DFT results

At the r2SCAN level, hexagonal SiGe in P-6m2 (-0.5% biaxial strain in the (0001) plane) shows a volume of 21.1 Å³/atom.

At the TASK level, rhombohedral ThCdNAs in R-3m shows a hole mass (harmonic mean over directions) of 0.495 m_e.

At the HSE06 level, monoclinic Pd3PtIn4 in Pm shows a formation energy of -0.68 eV/atom.

As measured, HfPdSi (Pnma) has a = 6.57, b = 3.874, c = 7.565 Å (diffraction, on the paper's own axes). At the PBEsol level, HfPdSi in Pnma shows a lattice constant a of 6.522 Å, a lattice constant b of 3.849 Å, a lattice constant c of 7.520 Å, a density of 11.01 g/cm³ and a mean distance to the nearest neighbour of 2.547 Å.